Calculated properties

DFT (LDA) gives V4Co7Ge6 (Im-3m) a density ρ of 8.620 g/cm³, an average distance from each atom to its closest neighbor of 2.380 Å, a unit cell dimension a of 7.401 Å and a mean distance d_avg of the 12 nearest atoms from the V site of 2.635 Å.
DFT-PBEsol gives Zr2TiPdSi4 (Pm) (+4.5% [001] uniaxial strain) a cell volume per atom of 16.0 A^3/atom.
DFT-PBE gives LuTiO3Cl (C2/m) (-1.6% biaxial strain in the (010) plane) a calculated band gap of 3.06 eV.
PBE+D3 predicts that Ga2PBi (R3m) (-1% [0001] uniaxial strain) has a D(E) averaged from about 0.2 eV below to about 0.2 eV above E_F of 0.155 states/eV per atom and an average electron speed at the Fermi level of 4.232 10⁵ m/s.
DFT-PBEsol predicts that a freestanding sheet of MoSSe has a VBM depth below vacuum of 5.61 eV.
r2SCAN+D3(BJ) gives TiF2Cl2 (Cmmm) (-0.5% biaxial strain in the (010) plane) (remark: doubtful) a hole conductivity effective mass (directional harmonic mean) of 1.506 mₑ.
DFT (LDA) predicts that InGaAsSb (R3m) has a unit cell dimension a of 4.268 Å, a c-axis length of 21.16 Å, a density ρ of 5.688 g/cm³, an average distance from each atom to its closest neighbor of 2.585 Å, a minimum first-shell coordination distance d_min of As of 2.557 Å and a longest As–neighbour distance in the first coordination sphere of 2.606 Å.
When GaAlO3 (alloy, R-3c) is measured, the band gap is 6.45 eV (film, XPS energy-loss onset). HSE06@PBE predicts that GaAlO3 (Cm) has a calculated band gap of 5.06 eV.
PBE0 gives GeSi3O8 (C2/m) a calculated direct band gap of 6.920 eV.
PBE+D3 gives K2IBr (P4/mmm) a calculated band gap of 3.02 eV.
rev-vdW-DF2 gives divanadium pentasulfide (P2/m) (external pressure of 3 GPa) a cell volume per atom of 20.4 A^3/atom.
GLLB-SC predicts that Ga2AlN3 (P3m1) (external pressure of 12 GPa) has a hole conductivity effective mass (directional harmonic mean) of 0.685 mₑ.
DFT-PBEsol predicts that Li2CdSnSi2 (R3m) (using the Li2CdSnGe2 cell parameters) has a D(E) averaged from about 0.2 eV below to about 0.2 eV above E_F of 0.178 states/eV per atom.
DFT-PBEsol gives Sn2CSe6 (C222) (at 3 GPa) a cell volume per atom of 29.8 A^3/atom.
DFT (LDA) gives ScGaN2 (P4/mmm) a cell volume per atom of 10.3 A^3/atom.
DFT-PBE gives Zn2TiSiO6 (P4/mmm) a density ρ of 4.973 g/cm³, an average distance from each atom to its closest neighbor of 1.955 Å, a unit cell dimension a of 5.175 Å, a c-axis length of 3.775 Å and a mean distance d_avg of the 12 nearest atoms from the Zn site of 2.616 Å.
Experimentally, unstrained Co0.75Mn0.25 (alloy, Fm-3m) has an ordered moment of 0.6 μB (for Co, average moment). revPBE gives MnCo3 (P4/mmm) (+2% biaxial strain parallel to (001), zero out-of-plane strain) a D(E) averaged from about 0.2 eV below to about 0.2 eV above E_F of 0.924 states/eV per atom, an average electron speed at the Fermi level of 2.303 10⁵ m/s, a spin polarisation in the vicinity of the Fermi level of -65.75 %, a maximum site-projected spin moment of 3.369 μB, an energy difference ΔE with respect to the unstrained lattice of 9.849 meV/atom and a mean in-plane stress σ_∥ (positive = tensile) of 6.491 GPa.
DFT-PBE predicts that fcc calcium (Fm-3m) has a D(E) averaged from about 0.2 eV below to about 0.2 eV above E_F of 1.309 states/eV per atom, an average electron speed at the Fermi level of 3.905 10⁵ m/s, a direction-averaged ω_p of 4.276 eV and a bulk resistivity × MFP, directional mean of 12.17 10⁻¹⁶ Ω m².
PET-OMAD-S (machine-learned potential) predicts that Co6ZnGeC2 (P4/mmm) (-0.8% equibiaxial strain in (001)) has a cell volume per atom of 9.9 A^3/atom.
DFT-PBEsol gives FeCo3 (Pmmm) (-2% [010] uniaxial strain) a longest Fe–neighbour distance in the first coordination sphere of 2.490 Å and an average lateral strain of 0.831 %.
DFT-PBE predicts that TiSiC2 (P6_3mc) (remark: doubtful) has a low-frequency dielectric constant of 23.8.
Experiment gives SnO2 (P42/mnm) a volume of 11.97 Å³/atom (diffraction). DFT-PBEsol predicts that stannic oxide (P3_121) has a cell volume per atom of 16.5 A^3/atom.
HSE06@PBE predicts that Ge2SSe3 (C2) (+0.8% [001] uniaxial strain) has a calculated band gap of 2.64 eV.
DFT-PBE predicts that BaSrNCl (R3m) (using the BaSrNBr cell parameters) (remark: without LO-TO splitting) has a highest optical phonon frequency at Γ of 356 cm^-1.